cubic ZrO2
functional: MACE-MPA-0 (machine-learned potential)
atomic volume: 11.4 Å^3/atom
experimental value: volume 10.99 Å³/atom (diffraction)

EuNi2As2 (#139), Cu_Ni defect, 25% Cu substitution
functional: PBE
remark: doubtful
density of states N(E) averaged over approximately EF ± 0.4 eV: 1.003 states/eV per atom
DOS spin polarization near EF: 55.20 %

GaAlS3(010) (#9), 6.4 Å slab
functional: HSE06@PBE
calculated electronic band gap: 3.29 eV

Au2Pb (C2/m), under +2.4% of biaxial strain in the (110) plane
functional: LDA (VWN)
calculated energy gap between occupied and unoccupied states: 0.000 eV

CdMg4O5 (I-4m2)
functional: HSEsol
calculated widest band gap in the vicinity of the Fermi level: 3.265 eV
calculated energy gap between occupied and unoccupied states: 3.265 eV

Rb (Im-3m)
functional: PBEsol
density of states N(E) averaged over approximately EF ± 0.4 eV: 0.873 states/eV per atom

Fe (Fm-3m)
functional: r2SCAN
remark: doubtful
atomic volume: 10.1 Å^3/atom
experimental value: Fe (Im-3m): volume 11.64 Å³/atom (10 K, diffraction)

ordered Ge0.3Si0.7 (#44), neutral Si_Ge defect (site 1 of 2), calculated in a cell of 30 atoms
functional: r2SCAN0
calculated widest band gap in the vicinity of the Fermi level: 1.981 eV
calculated energy gap between occupied and unoccupied states: 1.981 eV
experimental value: Ge0.3Si0.7 (alloy, amorphous): optical gap 1.55 eV (film, hydrogenated (a-Si1-xGex:H), glow discharge)

RuO2 (P42/mnm), (100) surface, 8.9 Å film
functional: PBEsol
E_vac − EF: 5.66 eV
experimental value: RuO2 (P42/mnm): work function 4.8 eV

BaSr2Zr3O9 (#164)
functional: rigid-ion Morse (force field)
remark: doubtful: the cell and its end members may not have kept one structure
alloy formation enthalpy from the Pm-3m parent compounds BaZrO3 and SrZrO3: 0.389 meV/atom

B2NAs (#8)
functional: PBEsol
atomic volume: 9.5 Å^3/atom

ZrSnS4 (P2/m), sheet, 2 layers
functional: HSE06
ionisation energy: 7.25 eV